crystal & space group & method & K$_{0}$ [GPa] & expt. \\
\hline
HgIn$_{2}$Te$_{4}$ & I$\bar{4}$2m & r2SCAN+rVV10, Reuss's bound at 300 K & 29 & bulk modulus = 29.9 GPa (defect stannite, single crystal, ultrasonic pulse superposition) \\
hcp rhenium & - & revPBE+D3 & 392 & bulk modulus = 362.85 GPa (298 K) \\
rocksalt europium telluride & - & r2SCAN+D4 & 36 & bulk modulus = 40 GPa (high-pressure compression) \\
zincblende mercury selenide & - & BEEF-vdW & 37 & bulk modulus = 48.3 GPa \\
zincblende cadmium selenide & - & OFR2 & 53 & CdSe (P63mc): bulk modulus = 53 GPa \\
titanite (calcium titanium silicate) & C2/c & DFT-LDA & 138 & bulk modulus = 131.4 GPa (titanite A2/a, isothermal, high-pressure A2/a phase, fit to data above 3.6 GPa, K' fixed at 4, high-pressure X-ray diffraction) \\
AlB2-type titanium diboride & - & BEEF-vdW & 256 & bulk modulus = 247.5 GPa \\
θ-copper dialuminide & - & HSE06 hybrid DFT & 103 & bulk modulus = 117 GPa (powder, equation of state fit) \\